formula & symmetry & system & functional & remark & result & measured \\
\hline
TiNb2Si6 & C222 & - & r²SCAN & - & G-modulus 145 GPa; Young's modulus 340 GPa & - \\
Mg₃CoV₁₆O₃₆ & I4, no. 79 & - & r²SCAN+U & - & ρ 3.93 g/cm³; E_compound − E_competing phases 62 meV per atom & - \\
ZnGa₂GeN₄ & I-42m, no. 121 & (110) surface & r²SCAN+rVV10 & - & semi-local DFT ionization potential (IP) 6.18 eV; electron affinity χ from a semilocal functional 4.08 eV & - \\
Sr17MnCu18P18 & P3m1 & - & r²SCAN & - & G-modulus 47 GPa; Young's modulus 115 GPa & - \\
Mn2TaSe6 & R-3 & - & r²SCAN+rVV10 & - & cell volume per atom 22 Å^3/atom & - \\
Ba₁₂La₈Ti₇SnNb₈O₆₀ & P3m1, no. 156 & - & r²SCAN & - & calculated VBM–CBM gap 3.0 eV & - \\
NaV₃O₇ & Pnma, no. 62 & - & r²SCAN & - & formation energy per atom -2.6 eV per atom & - \\
SrPt₅ & P6/mmm, no. 191 & (10-10) surface & r²SCAN & - & work function Φ 3.2 eV & - \\
Y4InTe3 & Cmmm & - & RPBE & - & E_ad of H using RPBE -0.19 eV & - \\
CdSb2 & I4122 & - & r²SCAN+rVV10 & - & calculated VBM–CBM gap 0.2 eV & - \\
CdZn₄S₅ & P3m1, no. 156 & - & HSE06 & - & calculated VBM–CBM gap 2.6 eV & CdZn4S5 (alloy, F-43m): band gap 3.25 eV (film, 190 nm, optical absorption) \\
covellite CuS & P6₃/mmc, no. 194 & - & r²SCAN & - & ρ 4.74 g/cm³; cohesive energy 3.70 eV per atom; density of states at the Fermi level 0.281 per eV per atom & density 4.76 g/cm³ (covellite, natural, 0.14% Fe, 0.11% insoluble), cohesive energy 670.2 kJ/mol, or 3.473 eV per atom (298 K) \\
W₂AlSi₃ & P3₁12, no. 151 & - & r²SCAN+rVV10 & - & incompressibility 225 GPa & - \\
Sc₂FeIr₅B₂ & P4/mbm, no. 127 & (101) surface & r²SCAN & - & work function Φ 3.9 eV & - \\
BiScTe₃ & R3m, no. 160 & - & HSE06 & - & cell volume per atom 33 Å^3/atom & - \\
Sc2Mn3Ir & C2/m & (100) surface & r²SCAN & - & work function Φ 3.6 eV & - \\
Sc₃SbS & Pnma, no. 62 & (101) surface & r²SCAN+rVV10 & - & surface energy γ 1.2 J/m^2 & - \\
CdIn₂GeN₄ & I-42m, no. 121 & - & r²SCAN & - & G-modulus 63 GPa; Young's modulus 166 GPa & - \\
Sc₂In₄O₉ & P-3c1, no. 165 & interstitial Ga & a hydrogen-like model (on r²SCAN's band mass) & a hydrogen-like estimate & depth of the donor charge transition level from the CBM 0.02 eV & - \\
Fe₃Te₄ & R-3, no. 148 & - & r²SCAN & - & G-modulus 9 GPa; Young's modulus 25 GPa & - \\
Ba₂O(SeO₄) & P2₁/c, no. 14 & - & PBEsol & - & magnetization M 0.0 μB per atom & - \\
cubic BAs & F-43m, no. 216 & - & r²SCAN+rVV10 & - & calculated lowest direct bandgap 3.43 eV & smallest direct gap 4.12 eV (zinc blende, 300 K, spectroscopic ellipsometry) \\
TlY₄N₃ & P6₃/mmc, no. 194 & - & r²SCAN & - & G-modulus 78 GPa; Young's modulus 193 GPa & - \\
In₅Bi₂ & C2/m, no. 12 & - & r²SCAN+rVV10 & - & magnetization M 0.0 μB per atom & - \\